DFT results

OFR2 predicts that cubic TiIr₇ in Fm3̄m, no. 225 (-1% biaxial strain parallel to (001)) has a V/N of 14.0 Å³ per atom.
LDA predicts that YAlO3 in Pnma (at 3 GPa) has a V/N of 9.7 Å³ per atom. Experiment gives YAlO3 (P63/mmc) at ambient pressure a volume of 12.34 Å³/atom (diffraction).
LDA predicts that MgAuP in P4/nmm has a V/N of 17.4 Å³ per atom.
r2SCAN gives tetragonal Pb₂SSe in I4₁/amd, no. 141 a V/N of 28.1 Å³ per atom.
HSE06 predicts that delta-Pd₂Al₃ (at a pressure of 1.5 GPa) has a V/N of 15.7 Å³ per atom.
HSE06 predicts that tetragonal Zr₄AgGa in I422, no. 97 has a V/N of 20.8 Å³ per atom.
MACE-MPA-0 (machine-learned potential) gives tetragonal Mo₂RuRh₃Si₂ in I4mm, no. 107 (-1.6% [110] uniaxial strain) a V/N of 13.6 Å³ per atom.
SevenNet-0 (machine-learned potential) gives Sc3ZnO in Pm-3m a V/N of 17.0 Å³ per atom.
LDA gives rhombohedral CS₂ in R3̄c, no. 167 (at a pressure of 8 GPa) a V/N of 16.3 Å³ per atom.
rev-vdW-DF2 gives SrGeO3 in Pm-3m a V/N of 11.2 Å³ per atom. As measured, SrGeO3 (C2/c) has a volume of 15.91 Å³/atom (293 K, diffraction).
OFR2 predicts that orthorhombic V₂Ni₃Pd in Pmm2, no. 25 has a V/N of 11.8 Å³ per atom.
PET-MAD-S 1.6 (machine-learned potential) gives orthorhombic Pt₅Pd in Cmmm, no. 65 a V/N of 15.3 Å³ per atom.
PBEsol predicts that monoclinic FrBrCl in C2/m, no. 12 (at a pressure of 3 GPa) has a V/N of 34.7 Å³ per atom.
HSE06 gives orthorhombic Ba₃SnS₄ in Pmm2, no. 25 (at a pressure of 4 GPa) a V/N of 27.7 Å³ per atom.
optB88-vdW gives tetragonal RhPd₂Sn in P4/mmm, no. 123 a V/N of 16.1 Å³ per atom.
HSE06 predicts that hexagonal AlZr₃ in P6̄m2, no. 187 has a V/N of 22.1 Å³ per atom. In experiments on AlZr3 (Pm-3m), the volume is 21.18 Å³/atom (diffraction).